DFT results

[WC] Ta2WAl9 (space group Fmmm): computed band gap E_g = 0.00 eV
[DFT (PBE)] MgZn2O3 (space group Imm2), +2% uniaxial strain along [010]: computed band gap E_g = 1.41 eV [observed: MgZn2O3 (alloy, P63mc): band gap 3.99 eV (film, optical transmission)]
[HSE06@PBE] AgAlMo2O8 (space group P2), -4.5% biaxial strain in the (001) plane: computed band gap E_g = 2.21 eV
[r2SCAN meta-GGA] ordered Hf0.5Ti0.5O2 (space group Cm): computed band gap E_g = 3.44 eV [observed: Hf0.5Ti0.5O2 (orthorhombic, Pbcn): optical gap 3.42 eV (film, annealed, indirect allowed transition, XPS Hf:Ti 0.38:0.62, optical absorption)]